Calculated properties

compound  symmetry  system  measured  method  result
triclinic Cd15Be8PdO24  P1  (010) facet  -  r2SCAN  surface energy 0.89 J/m²
orthorhombic CaNi2F6  Pbcn  -  -  r2SCAN  net moment 0.00 μB per atom
rhombohedral Dy3Mn2Co7  R-3m  (10-11) facet  -  r2SCAN  surface energy 1.76 J/m²
TmPt2Si  Pnma  (211) surface  -  r2SCAN  work function 4.31 eV
hexagonal InGaO3  P63/mmc  -  -  a fit to the RPA's screening (on r2SCAN's bands)  inverse range of the screening 1.44 Å⁻¹
scheelite-type holmium vanadate  -  -  HoVO4 (I41/amd): volume = 12.98 Å³/atom (diffraction)  r2SCAN  volume 11.6 Å³ per atom
triclinic BiTiNbO6  P1  neutral missing O atom, O-rich  -  r2SCAN+U  defect formation energy 4.54 eV
cubic Pr4PdHg  F-43m  -  -  r2SCAN+rVV10  bulk modulus 54 GPa